Calculated properties

Compound	Symmetry	System	Method	Calculated energy gap [eV]	lab value
trigonal Th₂NSbO	P3m1	on the lattice of Th2NAsO	LAK	0.51	-
orthorhombic ordered Ti₀.₇₅Zr₀.₂₅Ru	Pmmm	on the lattice of Ti3NbRu4	HSE06	0.00	-
monoclinic Sn₄PbO₉	C2	-	HSE06	3.70	-
triclinic Ti₂Sr₂Ba₂Te₇Se	P1	at 4 GPa	LDA	0.58	-
tetragonal ZrCd	P4/nmm	-	HSE06	0.00	-
LiVOsGe	F-43m	-	PBE0	1.55	-
3R-molybdenum(IV) selenide	-	-3% uniaxial strain along [11-20], other dimensions held	HSE06+D3	1.48	MoSe2 (R3m): optical gap 1.54 eV (nanostructure, 1 layer, photoluminescence)
rhombohedral Y₂CS	R3m	-2.25% biaxial strain in the (11-20) plane	PBEsol0	1.54	-
InGaN2	P-4m2	-2% biaxial strain in the (100) plane	HSE06	1.42	In0.5Ga0.5N (alloy, wurtzite, P63mc): band gap 1.75 eV (film, 295 K, optical absorption)
HfGeN2O	I4mm	-	HSE06	1.09	-
K2PdS2	Cmc21	-	HSE06	2.30	-
orthorhombic GaCuSeTe	I2₁2₁2₁	-	PBEsol+D3(BJ)	0.23	GaCuSeTe (I-42d): band gap 1.4 eV (film, optical transmittance and reflectance)
tetragonal ordered Ba₀.₅Sr₀.₅F₂	P4/mmm	1 + 1 superlattice	HSE06	8.54	-
B3N2P	I-4m2	-1.5% biaxial strain in the (110) plane	HSE06	2.21	-
tetragonal In₂MoTi₃	P4/mmm	-	HISS	0.00	-
orthorhombic InScS₃	Cmc2₁	-	r2SCAN+D3(BJ)-ATM+SOC	2.02	-
tetragonal magnesium germanium nitride (MgGeN₂)	I-42d	-3.6% biaxial strain in the (110) plane, other dimensions held	M06-SX	4.81	MgGeN2 (Pna21): band gap 4.28 eV (film, optical transmittance)
zinc blende copper monobromide	-	at 0.5 GPa	GFN1-xTB (tight binding)	2.19	CuBr (cubic, F-43m) at ambient pressure: band gap 2.94 eV (293 K)
trigonal BiCd₄	P-3m1	-	HSE06	0.00	-
rhombohedral InB₄NAs₄	R3m	-	HSE06	1.00	-
rhombohedral Ge₃TeSe₈	R-3m	on the lattice of Sn3TeSe8	LDA	0.00	-
triclinic Cu₂TlCsBr₃Cl	P1	-1.2% biaxial strain in the (001) plane	TASK	3.36	-
rhombohedral AlAuS₂	R-3m	+2% biaxial strain in the (0001) plane, other dimensions held	HSE06	2.58	-
rhombohedral YAsO₃	R3m	-	HSE06	5.55	-